| crystal | space group | case | functional | remark | ΔH_f [eV atom⁻¹] | measured |
|---|---|---|---|---|---|---|
| GeSb2S4 | - | sheet | rev-vdW-DF2 | - | -0.29 | - |
| Al2Ga2P2AsSb | C2 | superlattice period 1 + 1 | r2SCAN meta-GGA | doubtful: it includes the strain energy of another functional's geometry | -0.48 | - |
| In2AlGaSb4 | R3m | 1 + 1 superlattice | r2SCAN+D4 | doubtful: it includes the strain energy of another functional's geometry | -0.19 | - |
| Li6O2BrCl | P4/mmm | 2 + 2 superlattice | MACE-MPA-0 (machine-learned potential) | - | -1.84 | - |
| Co6AgIr | P-6m2 | superlattice period 1 + 1 | PET-OMat-S (machine-learned potential) | - | 0.16 | - |
| zirconium nitride | P63/mmc | - | SevenNet-l3i5 (machine-learned potential) | - | -1.37 | ZrN (Fm-3m): formation enthalpy = -87 kcal/mol (298 K) |
| ScBN2 | P3m1 | - | PET-OMAD-S (machine-learned potential) | - | -0.84 | - |
| Hf3Zr3C2N2 | Pm | superlattice period 1 + 1 | r2SCAN meta-GGA | doubtful: it includes the strain energy of another functional's geometry | -1.25 | - |
| HfZrSe2Te2 | Cm | superlattice period 1 + 1 | r2SCAN+D3(BJ)-ATM | doubtful: it includes the strain energy of another functional's geometry | -1.28 | - |
| GeBiSbTe4 | - | two-dimensional structure | MACE-MPA-0 (machine-learned potential) | doubtful: it includes the strain energy of another functional's geometry | -0.17 | - |
| paraelectric LiNbO3 | R-3c | - | SevenNet-0 (machine-learned potential) | - | -2.48 | LiNbO3 (rhombohedral, R3c): formation enthalpy = -1342 kJ/mol (powder, 298 K, oxide melt solution calorimetry with thermochemical cycle) |
| PdNiZn2 | Pmmm | - | r2SCAN meta-GGA | - | -0.40 | - |
| TiW2 | Fmmm | - | GGA-PBEsol | - | -0.03 | - |
| ScAlN2 | I41/amd | - | SevenNet-0+D3(BJ) (machine-learned potential) | - | -1.68 | - |
| Cd3HgS2Te2 | P3m1 | - | DFT-LDA | - | -0.40 | - |
| Co2Pt3PdNi2 | Pmm2 | - | r2SCAN meta-GGA | doubtful: it includes the strain energy of another functional's geometry | -0.08 | - |
| TiPtGe2 | Pmn21 | - | WC | doubtful: it includes the strain energy of another functional's geometry | -0.54 | - |
| PdNiSTe | P3m1 | - | GGA-PBE | - | -0.19 | - |
| Hf2Zn | I4/mmm | - | PET-OMat-S (machine-learned potential) | - | -0.18 | - |
| TaNbPSbS2 | Cm | superlattice period 1 + 1 | GGA-PBE | - | -0.62 | - |
| K2AgAs | Cmcm | - | optB88-vdW | doubtful: it includes the strain energy of another functional's geometry | -0.47 | - |
| Ta3Ti3BSi2 | P-62m | 1 + 1 superlattice | PET-OMAD-S (machine-learned potential) | - | -0.64 | - |
| Ga4PAsBi2 | Cm | - | PET-OMat-S (machine-learned potential) | - | -0.08 | - |
| bismuth oxysulfide | I4/mmm | - | GGA-PBE | - | -0.95 | - |